DFT results

1. ZrSiO4 (space group I41/amd), (110) surface, ending in 2 O over ZrSi, from the bulk band edges: HSE06 electron affinity χ 2.80 eV
2. CuP2Se (space group Pbca), V_Cu center: r2SCAN+rVV10 with HSE06 band edges acceptor ionization energy (0/1−) 0.06 eV, Ec − ε(0/1−) 1.40 eV
3. PtNa2H6 (space group Fm-3m), Sr_Na center: HSE06 ε(1+/0) − Ev 4.48 eV, donor ionization energy (1+/0) 0.13 eV
4. wurtzite GaN (space group P63mc), Ge_Ga–Be_Ga center: HSE06 spin magnetic moment in the 0 charge state 0 μ_B
5. Cd2HgS3 (space group Cmc21), S_Hg center: DD-RSH-CAM ε(2+/1+) − Ev 0.29 eV, Ec − ε(2+/1+) 1.77 eV, ε(1+/0) − Ev 1.09 eV, donor ionization energy (1+/0) 0.97 eV, acceptor ionization energy (0/1−) 1.86 eV, Ec − ε(0/1−) 0.20 eV
6. alpha-Ga4GeO8 (space group C2/m), V_O center, 4i, frac. coords. 0.35 0 0.54, growth conditions minimizing the defect's E_form: r2SCAN with HSE06 band edges formation energy (charge +2, Fermi level at VBM) -3.89 eV
7. GaAlSb2 (space group R3m), interstitial H, in the growth that favours it most: r2SCAN+rVV10 with HSE06 band edges formation energy (charge +1, Fermi level at VBM) 1.53 eV, formation energy (charge -1, Fermi level at VBM) 2.34 eV
8. PNF2 (space group Cmc21): r2SCAN+rVV10 V/N 13.2 A^3/atom [expt.: volume = 14.20 Å³/atom (diffraction)]